Computed values

1. ZnNi5 (space group P-62m): DFT-HSE06 (remark: doubtful: it includes the strain energy of another functional's geometry) formation energy per atom 0.0 eV atom⁻¹
2. B3Al5As3Sb5 (space group #160): DFT-HSE06 (remark: doubtful: it includes the strain energy of another functional's geometry) formation energy per atom 0.0 eV atom⁻¹
3. CsCdCoH6 (space group P312): DFT-r2SCAN formation energy per atom -0.1 eV atom⁻¹
4. NbPtS3Se (space group P3m1): r2SCAN+rVV10 formation energy per atom -0.8 eV atom⁻¹
5. Nb3Ru4Cu (space group I4/mmm): DFT-HSE06 (remark: doubtful: it includes the strain energy of another functional's geometry) formation energy per atom -0.4 eV atom⁻¹
6. Hf2PtS6 (space group P-3m1): rev-vdW-DF2 formation energy per atom -1.3 eV atom⁻¹
7. CrRu2Ir6 (space group #12): MACE-MPA-0 (machine-learned potential) formation energy per atom -0.1 eV atom⁻¹
8. MgHgCdS3 (space group #156): DFT (LDA) (remark: doubtful: it includes the strain energy of another functional's geometry) formation energy per atom -0.8 eV atom⁻¹
9. YTe (space group #187): MACE-MPA-0 (machine-learned potential) formation energy per atom -1.4 eV atom⁻¹
10. AuCu2Ag (space group #123): DFT-r2SCAN formation energy per atom 0.0 eV atom⁻¹
11. Ir4CuNi3 (space group #2): MACE-MPA-0 (machine-learned potential) formation energy per atom 0.0 eV atom⁻¹
12. K2UO4 (space group Cmmm): r2SCAN+D4 (remark: doubtful: it includes the strain energy of another functional's geometry) formation energy per atom -2.8 eV atom⁻¹; vs lab value: K2UO4 (I4/mmm): formation enthalpy = -2.845 eV/atom (298.15 K, National Bureau of Standards evaluation of thermochemical measurements)
13. InAlPAs (space group P3m1): AM05 formation energy per atom -0.3 eV atom⁻¹
14. D1a WNi4: DFT-r2SCAN formation energy per atom -0.1 eV atom⁻¹
15. SrCu2O4 (space group #88): vdW-DF-cx (remark: doubtful: it includes the strain energy of another functional's geometry) formation energy per atom -1.5 eV atom⁻¹
16. Cu3Co4Si (space group #139): DFT (LDA) formation energy per atom 0.0 eV atom⁻¹